Simulation summary

As measured, ZnTe (P63mc) has a band gap of 2.3 eV (nanostructure, micro-photoluminescence of single nanowires at room temperature). With PBE+D3(BJ), we obtain for wurtzite ZnTe (P63mc) (+0.5% biaxial strain in the (0001) plane) a calculated Eg of 1.31 eV.

With DFT-PBE, we obtain for Lu2MoN2O2 (P-6m2) (at 2.5 GPa) a calculated Eg of 0.00 eV.

Experiment gives TiO2 (phase not stated) a band gap of 3.05 eV (at T above 800 K). Calculations on fluorite TiO₂ (Fm3̄m) with HSE03 yield a calculated Eg of 2.37 eV.

With DFT-r2SCAN, we obtain for HfGe₃O₈ (Cmmm) (ε_biax = -2.4% in the (001) plane) a calculated Eg of 2.90 eV.

Calculations on BiSbSe3 (C2/m) with HSEsol (remark: doubtful: the step to a band edge, which was taken from another method's bands, may not hold here) yield a calculated Eg of 0.47 eV.

With r²SCAN+rVV10, we obtain for ZnSc₂GeO₆ (I4/m) (at the lattice parameters of ZnGa₂GeO₆) a calculated Eg of 2.99 eV.

Calculations on Al2SeS (P-6m2) (on the lattice of Ga2SeS) with vdW-DF-C09 yield a calculated Eg of 1.02 eV.

Experimentally, Si0.5Ge0.5 (alloy, amorphous) has an optical gap of 1.45 eV (film, hydrogenated a-Si,Ge:H, about 50 at.% Ge, glow discharge, Tauc plot). Calculations on SiGe (P3m1) with DFT-PBEsol yield a calculated Eg of 0.26 eV.

Calculations on ordered Ta₀.₅Nb₀.₅N (Pmm2) (P = 6 GPa) with SCAN yield a calculated Eg of 0.00 eV.

Experimentally, InN (P63mc) has a band gap of 0.68 eV (300 K, direct). Calculations on hexagonal InN with SCAN yield a calculated Eg of 0.00 eV.

Calculations on a 2D slab of MoSSe with r²SCAN+rVV10 yield a calculated Eg of 1.81 eV.

Calculations on TlGaTi2S6 (Pmm2) (-0.8% biaxial strain in the (001) plane) with DFT (LDA) (remark: doubtful: the gap is so narrow that the bands may be crossed or inverted) yield a calculated Eg of 0.04 eV.

Calculations on ordered Ta₀.₅Nb₀.₅C (P6̄) with r²SCAN+rVV10+SOC yield a calculated Eg of 0.00 eV.

Calculations on ordered HgSe₀.₅Te₀.₅ (P3m1) with PBEsol0 yield a calculated Eg of 0.00 eV.

With DFT-PBEsol, we obtain for YGa₄BN₆ (P3m1) a calculated Eg of 1.58 eV.

With optB88-vdW, we obtain for Ga₂BiI (P6̄m2) a calculated Eg of 0.00 eV.

With GW (G0W0 from PBE), we obtain for WSeTe (P6₃mc) (under uniaxial strain of +2% in the [112̄0] direction, other dimensions fixed) a calculated Eg of 0.97 eV.

In experiments on Sr2ZnMoO6 (I4/m), the band gap is 2.7 eV (powder, diffuse reflectance). Calculations on Sr₂ZnMoO₆ (Fm3̄m) with PBE0@PBE yield a calculated Eg of 4.76 eV.

Measurements on MgTiO3 (geikielite, R-3) find a band gap of 3.7 eV. Calculations on MgTiO₃ (P4mm) with mBJ yield a calculated Eg of 4.15 eV.

Calculations on Hf₃ZrC₃As (Pmmm) with LDA (VWN) yield a calculated Eg of 0.00 eV.

In experiments on unstrained ThCoGa4 (Cmcm), the band gap is 0 eV (metallic, no gap). With AM05, we obtain for ThCoGa4 (Cmcm) (-4.5% uniaxial strain along [001]) a calculated Eg of 0.00 eV.

As measured, SrTiO3 (perovskite) has a band gap of 3.2 eV (n-type anode, band-gap light photon energy). With DFT-HSE06, we obtain for SrTiO₃ (P4mm) a calculated Eg of 3.24 eV.

With HSE06@PBE, we obtain for Li₆AsO₅Cl (F4̄3m) a calculated Eg of 5.66 eV.

With PBE0, we obtain for ordered AlAs₀.₅Sb₀.₅ (R3m) (ε_biax = -2% in the (112̄0) plane) a calculated Eg of 1.67 eV.